First-principles data

* Nb3Si2 (P4/mbm): DFT (r2SCAN) volume 15.9 Å³/atom
* BiThI (P4/nmm, no. 129): r2SCAN+rVV10 volume 33.0 Å³/atom
* Ca6Hg2Zn6F25 (P-1): DFT (r2SCAN) volume 15.2 Å³/atom
* HfTaTe$_6$ (Pm, no. 6): r2SCAN+rVV10 volume 28.1 Å³/atom
* CoF2 (P42/mnm): hybrid DFT (HSE06) volume 11.8 Å³/atom [observed: volume 11.69 Å³/atom (diffraction)]
* Cs4KThP3 (C2/m): r2SCAN+rVV10 volume 41.0 Å³/atom
* Sc$_3$CuC$_4$ (Immm, no. 71): DFT (PBE) volume 11.6 Å³/atom
* IrAl$_4$Si (I4/mcm, no. 140): DFT (r2SCAN) volume 16.1 Å³/atom
* SbSiSe3 (R-3): r2SCAN+rVV10 volume 26.4 Å³/atom
* GaAlI$_2$Cl$_2$ (Fmm2, no. 42): r2SCAN+D4 volume 35.0 Å³/atom
* BaPbSnO3 (P21/m): DFT (r2SCAN) volume 23.6 Å³/atom
* DyPd2Ga (Fm-3m): DFT (r2SCAN) volume 17.7 Å³/atom
* NaCrFeAs$_2$ (I-4m2, no. 119): DFT (r2SCAN) volume 18.9 Å³/atom
* AmCl3 (P63/m): DFT (r2SCAN) volume 25.3 Å³/atom [observed: volume 24.86 Å³/atom (diffraction)]
* matlockite PbClF: DFT (r2SCAN) volume 20.5 Å³/atom [observed: volume 20.31 Å³/atom (diffraction)]
* Heusler LuPd$_2$In: DFT (PBEsol) volume 18.1 Å³/atom
* KBF$_4$ (I-42m, no. 121): DFT (PBEsol) volume 15.7 Å³/atom [observed: KBF4 (Pnma): volume 13.90 Å³/atom (diffraction)]
* LiTb$_2$CdPb$_2$ (P3m1, no. 156): DFT (r2SCAN) volume 25.1 Å³/atom
* RbClO$_3$ (R3m, no. 160): hybrid DFT (HSE06) volume 18.8 Å³/atom [observed: volume 17.51 Å³/atom (diffraction)]
* Ra$_2$Pt$_2$I (P6$_3$/mmc, no. 194): r2SCAN+rVV10 volume 35.1 Å³/atom
* LaTe$_5$ (P4/nmm, no. 129): r2SCAN+rVV10 volume 32.8 Å³/atom
* Y3Te4 (I-43d), no spin: DFT (r2SCAN) volume 29.2 Å³/atom
* α-TiNI (Pmmn, no. 59): r2SCAN+rVV10 volume 20.8 Å³/atom [observed: volume 20.68 Å³/atom (diffraction)]
* HfFeSi (Pnma): r2SCAN+rVV10 volume 14.8 Å³/atom